We ran MACE-MPA-0 (machine-learned potential) on Ti6RhPd in Pm-3 (remark: without LO-TO splitting) and found that its highest zone-center phonon frequency is 291 cm⁻¹.
When orthorhombic Al3CuPt4 in Pmmm (at 1.5 GPa) is calculated with LDA, the density of states within about 0.2 eV of the Fermi level is 0.257 states/eV per atom.
When tetragonal Ir5Ru4 in I4/mmm is calculated with GAM, the density of states within about 0.2 eV of the Fermi level is 0.979 states/eV per atom.
We ran GFN1-xTB (tight binding) on rhombohedral SnSi5C6 in R3 (uniaxial [0001] strain of -1%) and found that its volume is 11.5 Å³ per atom.
When orthorhombic BiY4Te3 in Fmmm is calculated with LDA, the density of states within about 0.4 eV of the Fermi level is 0.530 states/eV per atom.
When alpha-N in Pa-3 is calculated with LDA (remark: doubtful: the cell is unstable against strain in DFT), the elastic constant C11 is 6.53 GPa, the elastic constant C12 is 7.10 GPa and the elastic constant C44 is 2.37 GPa. When it is measured, the C11 is 2.9 GPa (α, 15 K, ultrasonic), the C12 is 2 GPa (α, 10 K) and the C44 is 1.35 GPa (α, 10 K).
We ran LDA on orthorhombic PtMg2Ca in Cmcm and found that its density of states within about 0.2 eV of the Fermi level is 0.580 states/eV per atom.
We ran r²SCAN0 on trigonal Sn2BaTe3 in P-3m1 (P-3m1 ordering, 17% unlike pairs) (remark: doubtful: it includes the strain energy of another functional's geometry) and found that its energy relative to the P-3m1 order with 33% unlike pairs is -12.36 meV/atom.
We ran PBEsol on ZrCoGa5 in P4/mmm and found that its density of states within about 0.2 eV of the Fermi level is 0.376 states/eV per atom.
When Cu2InAlSSe3 in P1 is calculated with PBE0, the calculated band gap is 2.29 eV.
When Y3FeIn5 in P-62m is calculated with PBEsol+SOC (remark: not the ground state), the calculated band gap is 0.00 eV.
When triclinic ordered AgGaS0.5Se1.5 in P1 (P1 ordering, 58% unlike pairs) is calculated with PET-OMat-S (machine-learned potential), the bulk modulus is 47 GPa.
When Zn4SSe3 in Pmn21 is calculated with r2SCAN, the volume is 21.9 Å³ per atom.
When tetragonal MnCo in P4/mmm (lattice parameters set to IrMn values) is calculated with HSE06, the net magnetic moment is 0.87 μB per atom.
We ran PBEsol on Sc2CuAgO4 in P-6m2 and found that its lowest optical phonon at the zone centre (negative if imaginary) is 49.91 cm⁻¹, its mean electronic relative permittivity is 6.095, its long-wavelength refractive index (mean over directions) is 2.469 and its birefringence (extraordinary less ordinary index) is -0.133.
When trigonal PtVS4 in P-3m1 is calculated with LDA (remark: doubtful: it includes the strain energy of another functional's geometry), the formation energy is -0.70 eV per atom.
When orthorhombic SnNiCuAu in Ama2 is calculated with PET-OMat-S (machine-learned potential) (remark: without LO-TO splitting), the highest zone-center phonon frequency is 198 cm⁻¹.
We ran HSE06 on ZnAuAg3 in Cm (Cm order with 56% unlike pairs) (remark: doubtful: it includes the strain energy of another functional's geometry) and found that its energy relative to the Cm order with 100% unlike pairs is 12.66 meV/atom.
We ran r2SCAN on tetragonal AgPdSrAsSb in P4/nmm (lattice parameters set to SrPdCuAsSb values) and found that its density of states within about 0.2 eV of the Fermi level is 0.342 states/eV per atom.
When tetragonal Hf3Pb4O10 in I4/mmm is calculated with r2SCAN, the volume is 14.6 Å³ per atom.
When Hf3Co2Cu3 in P-62m is calculated with MS-B86bl, the density of states within about 0.2 eV of the Fermi level is 0.800 states/eV per atom.
We ran rVV10 on triclinic C12H12Br2Cl2CuN2 in P-1 (-1.5% biaxial strain parallel to (001)) and found that its volume is 11.7 Å³ per atom. In experiments on unstrained C12H12Br2Cl2CuN2 (P-1), the volume is 12.40 Å³/atom (111 K, diffraction).
When trigonal NiPt2Hf3Si3 in P3m1 is calculated with PBEsol, the shear modulus (Hill average) is 75.95 GPa, the Young's modulus (Hill average) is 198.7 GPa, the elastic constant C11 is 275.9 GPa, the elastic constant C12 is 124.6 GPa and the elastic constant C13 is 114.4 GPa.
We ran r²SCAN+rVV10 on orthorhombic CBr2S4 in Pna21 and found that its volume is 23.5 Å³ per atom.